[GGA-PBEsol] Pd2Cu2InSnBi2 [P3m1, No. 156], shear strain of +3.38% between the [1-100] and [0001] directions: D(E) averaged from about 0.2 eV below to about 0.2 eV above EF = 0.353 states/eV per atom, ΔE vs. the undeformed cell = 3.631 meV atom⁻¹, τ_shear = 1.697 GPa
[LAK] SrTaP2Br [Ima2], on the lattice of SrTaP2Cl: D(E) averaged from about 0.2 eV below to about 0.2 eV above EF = 0.177 states/eV per atom
[r²SCAN] TaGa3 [I4/mmm], at 9 GPa: D(E) averaged from about 0.2 eV below to about 0.2 eV above EF = 0.133 states/eV per atom
[WC] WTe2, sheet: D(E) averaged from about 0.2 eV below to about 0.2 eV above EF = 0.163 states/eV per atom
[r²SCAN] Hf2ZrWC4 [C2/m, No. 12]: D(E) averaged from about 0.2 eV below to about 0.2 eV above EF = 0.287 states/eV per atom
[r²SCAN] rock-salt GeC [Fm-3m, No. 225]: D(E) averaged from about 0.2 eV below to about 0.2 eV above EF = 0.393 states/eV per atom, average Fermi velocity = 7.128 10⁵ m/s, ΔE relative to P3m1 = 938.4 meV atom⁻¹
[RPBE] HfSnS2Te2, two-dimensional structure, uniaxial strain of +3% in the sheet plane, transverse to the shortest primitive vector, no Poisson relaxation: D(E) averaged from about 0.2 eV below to about 0.2 eV above EF = 0.260 states/eV per atom
[GGA-PBE] ZrTiSi2 [Pmc21]: D(E) averaged from about 0.2 eV below to about 0.2 eV above EF = 0.307 states/eV per atom
[r²SCAN] VMoS4 [P-6m2, No. 187]: D(E) averaged from about 0.2 eV below to about 0.2 eV above EF = 0.129 states/eV per atom, spin polarisation of the electronic states near the Fermi level = -54.07 %, maximum local spin moment = 0.978 Bohr magnetons
[GGA-PBEsol] Nb2V2CN3 [Imm2, No. 44], uniaxially strained by -1.5% along [001]: D(E) averaged from about 0.2 eV below to about 0.2 eV above EF = 0.488 states/eV per atom, ΔE vs. the undeformed cell = 3.249 meV atom⁻¹, uniaxial stress (tension positive) = -6.914 GPa
[GGA-PBE] BiNiO3 [P4mm], at 6 GPa: D(E) averaged from about 0.2 eV below to about 0.2 eV above EF = 0.287 states/eV per atom
[GGA-PBEsol] Hf4WC5 [R-3m], +0.8% uniaxial strain along [0001]: D(E) averaged from about 0.2 eV below to about 0.2 eV above EF = 0.200 states/eV per atom, ΔE vs. the undeformed cell = 1.004 meV atom⁻¹, uniaxial stress (tension positive) = 3.606 GPa
[PBE+D3(BJ)] ScB3N4 [Pmm2, No. 25] (remark: doubtful): D(E) averaged from about 0.2 eV below to about 0.2 eV above EF = 0.113 states/eV per atom
[GGA-PBE] CaFe2P2 [I4/mmm, No. 139]: D(E) averaged from about 0.2 eV below to about 0.2 eV above EF = 0.428 states/eV per atom
[GGA-PBE] MnAu2 [I4/mmm, No. 139]: D(E) averaged from about 0.2 eV below to about 0.2 eV above EF = 0.331 states/eV per atom, spin polarisation of the electronic states near the Fermi level = -6.49 %, maximum local spin moment = 3.879 Bohr magnetons; vs experiment: ordered moment = 3.5 μB (for Mn)
[WC] Li2Lu [Fd-3m]: D(E) averaged from about 0.2 eV below to about 0.2 eV above EF = 0.809 states/eV per atom, Hill shear modulus = 14.51 GPa, Hill-averaged Young's modulus = 37.34 GPa, second-order elastic constant C11 = 48.99 GPa, second-order elastic constant C12 = 19.22 GPa, second-order elastic constant C44 = 14.27 GPa